DFT results

formula & symmetry & case & functional & remark & result & lab value \\
\hline
Mg$_2$V$_2$C & No. 164 & (0001)-oriented surface, slab: large & RPBE & relaxed again to a volume 9% larger than its try's & RPBE adsorption energy of Cl -1.75 eV; ΔE_OH* (RPBE) -1.47 eV; Cl adsorption energy minus OH adsorption energy (RPBE) -0.28 eV & - \\
LiCu$_2$BeAlTe$_4$ & No. 62 & - & r²SCAN & - & formation enthalpy -0.4 eV per atom & - \\
Fe$_5$Al$_2$Ge & No. 129 & (1 0 0)-oriented surface & r²SCAN & perhaps lowered by a distortion & surface formation energy 1.3 J/m² & - \\
Mg(CN)$_2$ & No. 215 & - & r²SCAN & - & formation enthalpy -0.1 eV per atom & - \\
Cu$_3$Pt$_3$Ru$_4$Ir$_2$O$_{24}$ & No. 3 & - & r²SCAN & - & ρ 8.66 g/cm^3; E$_{compound}$ − E$_{competing}$ phases 34 meV per atom; crystal binding energy relative to isolated atoms 4.62 eV per atom; density of states at the Fermi level 0.14 per eV per atom & - \\
YNi$_4$In & No. 186 & - & r²SCAN & - & formation enthalpy -0.3 eV per atom & - \\
CsCu$_2$VSe$_4$ & No. 40 & - & r²SCAN & - & ρ 4.83 g/cm^3; E$_{compound}$ − E$_{competing}$ phases -24 meV per atom; crystal binding energy relative to isolated atoms 3.77 eV per atom & - \\
ReRh & Pbcm & - & r²SCAN & - & calculated bandgap 0.0 eV & - \\
In4Nb7Mo5O24 & Cm & - & r²SCAN & the magnetic order is undecided & largest local moment 0.50 μ_B; μ$_{0M}$ 0.02 T; energy gain of the FM state over the most stable alternative spin configuration -3 meV per magnetic atom & - \\
thorite (ThSiO$_4$) & - & - & r²SCAN & - & bulk modulus B$_0$ 177 GPa & - \\
KNbTe2 & P63/mmc & (0001) surface & r2SCAN+rVV10 & may be polar & surface formation energy 0.9 J/m² & - \\
Ba$_3$SrO$_4$ & No. 166 & - & HSE & - & calculated minimum direct band gap 3.58 eV; calculated energy gap including spin-orbit interaction 3.54 eV & - \\
Be$_2$GeTe$_4$ & No. 121 & neutral Ge vacancy, Ge-rich & r2SCAN+rVV10 & - & energy of formation 1.0 eV & - \\
ScS & No. 194 & - & GGA-PBEsol & - & calculated bandgap 0.0 eV & ScS (Fm-3m): band gap 0 eV (metallic, no gap) \\
KAg$_{23}$Ni$_7$AuF$_{48}$ & No. 2 & - & r2SCAN+U & - & formation enthalpy -1.5 eV per atom & - \\
NaBiTi2O6 & I4mm & - & r²SCAN & - & magnetic moment per atom 0.0 μB/atom & - \\